B3PW91 predicts that CsRbI2 (P-3m1) (on the lattice of CsRbBr2) has a calculated lowest direct band-gap energy E_dir of 5.807 eV. HSE06@PBE predicts that Ga4TeSe2S (Cm) (+2.4% biaxial (001) strain at constant perpendicular cell length) has a calculated lowest direct band-gap energy E_dir of 1.345 eV. PBE0@PBE predicts that HfPtS4 (P2/m) (ε_biax = -2% in the (100) plane) has a calculated lowest direct band-gap energy E_dir of 2.304 eV. r2SCAN+D3(BJ) gives Sn5MgO6 (P4mm) a calculated lowest direct band-gap energy E_dir of 1.649 eV. rev-vdW-DF2 predicts that CdGe2I6 (P-3m1) has a calculated lowest direct band-gap energy E_dir of 2.005 eV. PBE0 gives Cs2PbSnBr6 (P4/mmm) a calculated lowest direct band-gap energy E_dir of 2.463 eV. GW (G0W0@LDA) predicts that C (Fd-3m) has a calculated lowest direct band-gap energy E_dir of 7.423 eV. In experiments on it, the smallest direct gap is 7.3 eV (diamond, 298 K). PBE+D3(BJ) predicts that LaOBiS2 (P4/nmm) (+1.5% uniaxial strain along [110]) has a calculated lowest direct band-gap energy E_dir of 0.897 eV. As measured, LaOBiS2 (P4/nmm) has an optical gap of 1.0 eV (from a Tauc plot that assumes a direct transition, at an unstated temperature, by diffuse reflectance, on a powder).